{"compound": "tetragonal PtTe", "space_group": "#84", "method": "r2SCAN+rVV10", "bulk modulus K [GPa]": 115}
{"compound": "cubic RuV₂Ge", "space_group": "#216", "method": "r2SCAN meta-GGA", "max. atomic moment [μ_B]": 1.87, "μ_0M [T]": 0.42, "abs((N_↑ − N_↓)/(N_↑ + N_↓)) at E_F [%]": 87, "energy of the lowest non-ferromagnetic order relative to the ferromagnetic state [meV per magnetic atom]": 57}
{"compound": "SrV10O15", "space_group": "Cmce", "method": "r2SCAN+U", "formation energy from the elements [eV per atom]": -2.54}
{"compound": "tetragonal Bi₈Zn₃La₄(101)", "space_group": "#121", "method": "r2SCAN meta-GGA", "remark": "on (101), N next to La, H to La and Zn", "ΔE‡_diss from NH₃(g) (r²SCAN) [eV]": 0.04, "r2SCAN energy of NH₃ fragments coadsorbed on neighboring sites [eV]": -0.83, "r2SCAN transition-state energy for NH₃ dissociation [eV]": 0.038}
{"compound": "L10 NiFe(101)", "space_group": "#123", "method": "RPBE", "E_ads(O) from RPBE [eV]": -0.31, "energy of adsorption of CO (GGA-RPBE) [eV]": -1.40, "E_ads(O) − E_ads(CO) (RPBE) [eV]": 1.09}
{"compound": "Zr2Ti2GaC3", "space_group": "P63/mmc", "system": "compare: mixture", "method": "PBEsol against the same mixture relaxed again", "PBEsol energy relative to the mixture of competing phases [meV/atom]": 43}
{"compound": "orthorhombic YF₃", "space_group": "#71", "experiment": "YF3 (Pnma): formation enthalpy -4.452 eV per atom (at 298 K)", "method": "r2SCAN meta-GGA", "formation energy from the elements [eV per atom]": -4.36}
{"compound": "tetragonal FeV₂B₂(201)", "space_group": "#127", "method": "r2SCAN meta-GGA", "r2SCAN E_ads(H₂O, molecular) [eV]": -0.89}